SrCaCo2N2 [P4/mmm], temperature: 300, mass of: Ca, mass: 87.6 by Boltzmann equation in r²SCAN, with Ca's mass set to 87.6 (remark: without scattering by spins) → mean lattice thermal conductivity at 300 K by the Boltzmann equation in r2SCAN, with one element's mass changed 26.43 W/(m K), lattice thermal conductivity in its best direction at 300 K by the Boltzmann equation in r2SCAN, with one element's mass changed 59.97 W/(m K), lattice thermal conductivity in its worst direction at 300 K by the Boltzmann equation in r2SCAN, with one element's mass changed 9.66 W/(m K), ratio of the best direction's lattice thermal conductivity to the worst's at 300 K by the Boltzmann equation in r2SCAN, with one element's mass changed 6.21, mean lattice thermal conductivity with one isotope of each element at 300 K by the Boltzmann equation in r2SCAN, with one element's mass changed 26.99 W/(m K), lattice thermal conductivity along a at 300 K by the Boltzmann equation in r2SCAN, with one element's mass changed 9.66 W/(m K)
LiBeSb [P63mc] by r²SCAN → volume 17 Å³ per atom [experiment: volume 16.78 Å³/atom (diffraction)]
tetragonal ZnSi₇As₂ [I4̄m2] by HSE → calculated least direct gap 0.73 eV, calculated band gap with spin-orbit coupling 0.70 eV
monoclinic GaHg₂C [P2₁/c] by r²SCAN → density 9.52 g/cm³, cohesive energy 2.80 eV/atom, states at Fermi level 0.27 per eV per atom
tetragonal indium oxybromide [I4/m] by r²SCAN+rVV10 → formation energy -1.4 eV per atom
tetragonal SnZn₂As₂I₂ [P4̄m2] by r²SCAN+rVV10 → volume 30 Å³ per atom
Lu5Pb3Ge [Cmc21] by r²SCAN → density 10.97 g/cm³, cohesive energy 4.44 eV/atom, states at Fermi level 0.327 per eV per atom
ZnHfN2 [P3m1], temperature: 300, grain: 20 by r²SCAN → lattice thermal conductivity along c at 300 K by the Boltzmann equation in r2SCAN 7.31 W/(m K)
InS [P63/mmc] by r²SCAN → formation energy -0.7 eV per atom [experiment: InS (Pnnm): formation enthalpy -138.1 kJ/mol, or -0.7157 eV/atom (298.15 K)]
monoclinic Cr₃Fe₂Ag₃Li₄O₁₆ [Cm] by r²SCAN+U (remark: the magnetic order is undecided) → net magnetic moment 0.0 μB per atom
orthorhombic lithium monoboride [Pmma] by GGA-PBEsol → volume 14 Å³ per atom
triclinic Th₈Rb₁₆Se₂₅ [P1] by HSE → calculated band gap 3.3 eV
cubic yttrium pyrosilicate [Fd3̄m], temperature: 300 by r²SCAN → lattice thermal conductivity in its best direction at 300 K by the Boltzmann equation in r2SCAN 7.80 W/(m K), mean lattice thermal conductivity with one isotope of each element at 300 K by the Boltzmann equation in r2SCAN 7.82 W/(m K), share of the heat-carrying phonons' scattering that is by four-phonon collisions at 300 K by the Boltzmann equation in r2SCAN 9.3 %, free path beyond which half of the heat is carried at 300 K by the Boltzmann equation in r2SCAN 37.4 nm, lattice thermal conductivity along a at 300 K by the Boltzmann equation in r2SCAN 7.80 W/(m K), lattice thermal conductivity along b at 300 K by the Boltzmann equation in r2SCAN 7.80 W/(m K) [experiment: Y2Si2O7 (C2/m): thermal conductivity 6.3 W/(m K) (polycrystal, 295 K, steady-state thermoreflectance)]
monoclinic Cs₄Te₃O₉ [C2] by HSE → calculated band gap 3.6 eV
orthorhombic BeAs [Cmcm] by r²SCAN → density 3.92 g/cm³, cohesive energy 3.43 eV/atom, states at Fermi level 0.066 per eV per atom
ZnCoS2 [Pmc21] by Boltzmann equation in r²SCAN → share of the lattice thermal conductivity that is tunnelling between modes at 300 K by the Boltzmann equation in r2SCAN 0.35 %, mean width of the phonons, as a share of their frequency, at 300 K by the Boltzmann equation in r2SCAN 1.40 %
hexagonal Sn₃RhTc₂Pa₃ [P6̄] by r²SCAN → spin polarisation of the current, negative for the minority spin 0.00 %, lowest plasma frequency of any direction 1.84 eV, highest plasma frequency of any direction 2.30 eV, resistivity times mean free path 29.1 10⁻¹⁶ Ω m², resistivity times mean free path, along the best axis 26.7 10⁻¹⁶ Ω m², resistivity times mean free path, along the worst axis 30.5 10⁻¹⁶ Ω m²
rhombohedral NiMg₄O₅ [R3̄m], temperature: 300 by Boltzmann equation in r²SCAN+U → mean width of the phonons, as a share of their frequency, at 300 K by the Boltzmann equation in r2SCAN+U 0.86 %, share of the lattice thermal conductivity that is tunnelling between modes at 300 K by the Boltzmann equation in r2SCAN+U 2.59 %
orthorhombic ZnTi₄Si₂B₄ [Cmmm] by r²SCAN → net magnetic moment 0.0 μB per atom
CoRhSe3 [Pna21] by HSE → calculated band gap 0.3 eV
tetragonal Ag₂Pd₅Sm [I4/mmm] by GGA-PBEsol → resistivity at 300 K 10 μΩ cm
rhombohedral Mg₂Cu₃SbO₆ [R3̄c] by the Bethe-Salpeter equation for an X-ray absorption spectrum (on r²SCAN's bands) → cross-section at the first peak of the O K edge by the Bethe-Salpeter equation 1.50 Mb
orthorhombic ordered K₂AgIn₀.₂₅Al₀.₇₅As₂ [P222], temperature: 300 by r²SCAN+rVV10 → lattice thermal conductivity along c at 300 K by the Boltzmann equation in r2SCAN 1.05 W/(m K)
cubic tin monoselenide [P4̄3m], no spin by r²SCAN → formation energy -0.4 eV per atom [experiment: SnSe (Pnma): formation enthalpy -88.7 kJ/mol, or -0.46 eV/atom (298.15 K)]
tetragonal Ga₂ZnIr [P4₂nm] by HSE → calculated least direct gap 1.18 eV
orthorhombic BiBaO₂I [Pnma] by HSE06+D3 (remark: without LO-TO splitting) → highest zone-center phonon frequency 587 cm⁻¹
orthorhombic CdNa₄P₂ [I2₁2₁2₁] by r²SCAN+rVV10 → volume 21 Å³ per atom
BeMnO2 [I-42d], temperature: 300 by Boltzmann equation in r²SCAN+U → mean width of the phonons, as a share of their frequency, at 300 K by the Boltzmann equation in r2SCAN+U 0.87 %, share of the lattice thermal conductivity that is tunnelling between modes at 300 K by the Boltzmann equation in r2SCAN+U 1.43 %
cubic AlBe₁₆Pd₄Li₃ [P4̄3m] by GGA-PBEsol → resistivity at 300 K 14 μΩ cm
cubic Cu₃AgO₂ [I4₁32] by r²SCAN+U → formation energy -0.5 eV per atom
monoclinic NbTi₃HfN₅ [Cm] by r²SCAN → volume 10 Å³ per atom
tetragonal AuY₂C₂ [I4/mmm] by r²SCAN → calculated band gap 0.0 eV